Simulation summary

| crystal | symmetry | system | method | remark | result | experimental value |
|---|---|---|---|---|---|---|
| Ga2S3 | I41md | -2% uniaxial strain along [001] | GGA-PBEsol | - | reciprocal of the direction-averaged inverse hole effective mass 0.595 m_e; E(ε) − E(0) 1.783 meV/atom; uniaxial stress σ (positive in tension) -0.977 GPa | - |
| ordered Zr0.5Ti0.5N | C2/m | - | r²SCAN | - | N(E) within ~0.4 eV of E_F 0.390 states/eV per atom; energy per atom referenced to the C2 atomic arrangement -9.262 meV/atom | - |
| chrysene (C18H12) | - | - | HSE06+D3 | - | calculated electronic band gap 3.22 eV | optical gap = 3.3 eV (20 K, transmission EELS) |
| C4H8N2O4 | C2/m | +1.2% shear strain between [100] and [010] | OFR2 | - | calculated minimum direct energy gap 3.044 eV | - |
| Hf2TiS6 | P-31m | - | rev-vdW-DF2 | - | calculated electronic band gap 0.44 eV | - |
| AgCuZnGeTe4 | I-4 | +2% biaxial strain in the (001) plane | HSE | doubtful | calculated minimum direct energy gap 0.308 eV | - |
| InFe3Mg2 | R-3m | - | MS-PBEl | - | net spin moment 1.23 Bohr magnetons per atom | - |
| Ir6CrZr | P4/mmm | - | LDA | - | net spin moment 0.05 Bohr magnetons per atom | - |
| C4Cl3CoO4Ge | R3 | on the lattice of C4Cl3CoO4Si | rVV10 | - | G_H 4.79 GPa; Hill Young's modulus E_H 12.74 GPa; elastic stiffness coefficient c11 19.57 GPa; elastic stiffness coefficient c12 11.54 GPa; elastic stiffness coefficient c13 4.31 GPa | - |
| Hf6SnBi2 | P-6 | - | HSE | doubtful: it includes the strain energy of another functional's geometry | energy per atom referenced to the P-62m-ordered phase with 50% unlike pairs 34.23 meV/atom | - |
| Mo4CrMn3 | P4/mmm | - | r²SCAN | doubtful | volume 14.1 Å³/atom | - |
| Ge7C | Pmm2 | +3% biaxial strain in the (010) plane, other dimensions held | OFR2 | - | N(E) within ~0.2 eV of E_F 0.073 states/eV per atom | - |
| Fe2TeSeS2 | Pm | +2% biaxial strain in the (100) plane | PBEsol+DMFT | - | largest lasting magnetic moment of any d shell in the paramagnetic regime 0.246 μ_B; largest instantaneous d-shell magnetic moment 1.656 μ_B | - |
| Ta3Ru3Pd2 | Pmmm | -1.5% biaxial strain in the (100) plane | WC | - | N(E) within ~0.2 eV of E_F 0.738 states/eV per atom | - |
| Ta2HgO6 | P4_2/mnm | -3% biaxial strain in the (001) plane | HSE | - | calculated minimum direct energy gap 3.887 eV; E(ε) − E(0) 20.18 meV/atom; mean in-plane stress (negative in compression) -8.223 GPa | - |
| Au6CoPd | I4/mmm | - | EAM (force field) | without LO-TO splitting | highest phonon wavenumber at q = 0 (without LO–TO splitting) 173 1/cm | - |